First-principles data

CdAlBiTe [Pca2$_1$]
functional: r²SCANh
computed minimum direct band gap: 1.07 eV
computed fundamental gap including spin–orbit effects: 0.60 eV
ρ$_{calc}$: 5.94 g/cm^3
decomposition energy ΔE$_d$ (compound minus competing phases): 8 meV atom⁻¹

beta-Bi$_2$Ti$_4$O$_{11}$
functional: hybrid DFT (HSE06)
computed minimum direct band gap: 4.02 eV
computed fundamental gap including spin–orbit effects: 3.43 eV
ρ$_{calc}$: 6.33 g/cm^3
decomposition energy ΔE$_d$ (compound minus competing phases): 2 meV atom⁻¹
expt.: Bi2Ti4O11 (C2/c): density = 6.1 g/cm³ (single crystal, pycnometric); Bi2Ti4O11 (monoclinic, C2/c): optical gap = 3.24 eV (powder, UV-Vis diffuse reflectance)

HoN [Fm-3m]
functional: hybrid DFT (HSE06)
remark: 4f levels left out
computed minimum direct band gap: 1.35 eV
expt.: HoN (Fm-3m): smallest direct gap = 1.48 eV (film, optical spectroscopy)

cubic Na$_3$SbSe$_4$
functional: HSEsol
computed minimum direct band gap: 1.99 eV
computed fundamental gap including spin–orbit effects: 1.93 eV
ρ$_{calc}$: 4.12 g/cm^3
decomposition energy ΔE$_d$ (compound minus competing phases): -6 meV atom⁻¹

Sb2O(SO4)2 [P41212]
functional: hybrid DFT (HSE06)
computed minimum direct band gap: 5.77 eV
ρ$_{calc}$: 3.62 g/cm^3
decomposition energy ΔE$_d$ (compound minus competing phases): -17 meV atom⁻¹

LuOF [P21/c]
functional: hybrid DFT (HSE06)
computed minimum direct band gap: 6.60 eV

Al2GeTe [I-42d]
functional: hybrid DFT (HSE06)
computed minimum direct band gap: 1.63 eV

HgZn$_4$S$_5$ [R3m]
functional: hybrid DFT (HSE06)
computed minimum direct band gap: 1.96 eV

Ca$_2$InSbN$_4$ [Pmn2$_1$]
functional: hybrid DFT (HSE06)
computed minimum direct band gap: 2.07 eV
ρ$_{calc}$: 4.68 g/cm^3
decomposition energy ΔE$_d$ (compound minus competing phases): 179 meV atom⁻¹

TiV$_2$O$_4$ [Fd-3m]
functional: hybrid DFT (HSE06)
computed minimum direct band gap: 2.01 eV

KAuSe$_2$ [P4/mbm]
functional: hybrid DFT (HSE06)
computed minimum direct band gap: 1.90 eV

K2In2Te3 [C2/m]
functional: hybrid DFT (HSE06)
computed minimum direct band gap: 1.63 eV